Simulation summary

At the HSE06 level, ordered Ti0.75Hf0.25O2 [Pm, No. 6] shows a calculated band gap of 4.51 eV.
At the GGA-PBEsol level, RuCoNi2B4 [Pm, No. 6] shows a volume of 8.3 Å³ per atom.
According to r²SCAN, an isolated sheet of NbWTe4 (remark: doubtful: it includes the strain energy of another functional's geometry) has a formation energy of -0.28 eV per atom.
At the GGA-PBEsol level, Ti2Ni2AlSb [R3m, No. 160] (+0.8% biaxial strain in the (0001) plane) shows a volume of 16.1 Å³ per atom.
According to PET-OMAD-S (machine-learned potential), SnSb2Te4 [I-4m2, No. 119] (-1% uniaxial strain along [001]) has a volume of 31.9 Å³ per atom. Experimentally, unstrained SnSb2Te4 (R-3m) has a volume of 31.94 Å³/atom (diffraction).
According to r2SCAN+D3(BJ), an isolated sheet of Bi2S3 has an ionization energy of 6.63 eV.
According to PET-MAD-S 1.6 (machine-learned potential), CuAu-ordered Ga0.5Al0.5N [P-4m2, No. 115] has a bulk modulus of 198 GPa.
At the GGA-PBE level, HfMoN2 [Imm2, No. 44] (-0.5% uniaxial strain along [100]) shows a volume of 11.0 Å³ per atom.
According to AM05, ordered Hf0.5Zr0.5GeO4 [C2/m, No. 12] has a hole mass (harmonic mean over directions) of 1.742 m_e.
According to PET-OMat-S (machine-learned potential), Na3GdBr6 [R3, No. 146] (+0.75% uniaxial strain along [0001]) has a volume of 32.6 Å³ per atom.
According to r²SCAN, Ba3CoCrO6 [R-3c, No. 167] has a largest spin moment on one atom of 2.860 μB.
At the GGA-PBE level, ordered In0.5Ga0.5P [P3m1, No. 156] (at 6 GPa) shows an electron effective mass of 0.12 electron masses. Experimentally, In0.5Ga0.5P (alloy, F-43m) has an electron mass of 0.092 m_e (film, optically detected cyclotron resonance).
At the HSE06 level, ordered SnS0.5Se1.5 [Pm, No. 6] (+1.6% uniaxial strain along [001]) (remark: doubtful: the k-points may have missed a band edge, or a crossing of bands) shows a calculated smallest direct gap of 1.503 eV.
According to HSE06@PBE, BaLaGaO4 [I4mm, No. 107] (-1.5% uniaxial strain along [001]) has a calculated smallest direct gap of 5.122 eV.
At the PBE+D3(BJ) level, Ti2S2TeSe [P3m1] shows a formation energy of -1.18 eV per atom.
According to GGA-PBEsol, Sc2AlN3 [P-3m1, No. 164] (remark: without LO-TO splitting) has a highest zone-center phonon of 699 cm⁻¹.
According to SevenNet-l3i5 (machine-learned potential), MgCuO2 [Cm, No. 8] has a lowest optical phonon at the zone centre (negative if imaginary) of 68.41 cm⁻¹.
According to PW91, PtCu [Pm-3m, No. 221] (at 12 GPa) has a density of states within about 0.2 eV of the Fermi level of 1.009 states/eV per atom and a mean Fermi velocity of 3.186 10⁵ m/s.
At the HSE06 level, ordered Ga0.5Al0.5P0.5Sb0.5 [R3m, No. 160] (-3% biaxial strain in the (10-10) plane) (remark: doubtful: the step to a band edge, which was taken from another method's bands, may not hold here) shows a calculated band gap of 0.61 eV.
According to SevenNet-l3i5 (machine-learned potential), MgZrRuAl [F-43m] has a bulk modulus of 118 GPa.
At the SCAN level, Gd2O2Se [P-3m1, No. 164] (+1.5% uniaxial strain along [0001], other dimensions held) shows a largest spin moment on one atom of 6.838 μB.
At the LDA level, Fe5B2Si [I4/mcm, No. 140] (-1.6% biaxial strain in the (001) plane) shows a magnetic moment of 1.00 μB per atom. Measurements on unstrained Fe5B2Si (tetragonal Cr5B3-type, I4/mcm) find a saturation moment per atom of 1.169 μB (powder, 10 K, M(H) magnetisation).
At the LDA level, B20 MnSi (+0.8% uniaxial strain along [111]) shows a magnetic moment of 0.48 μB per atom. Experiment gives unstrained MnSi (P213) a saturation moment per atom of 0.2 μB (below Curie temperature).
At the HSE06@PBE level, cubic In2Ge2O7 (at 6 GPa) shows a calculated band gap of 3.29 eV. Experiment gives In2Ge2O7 (C2/m) at ambient pressure a band gap of 4.43 eV.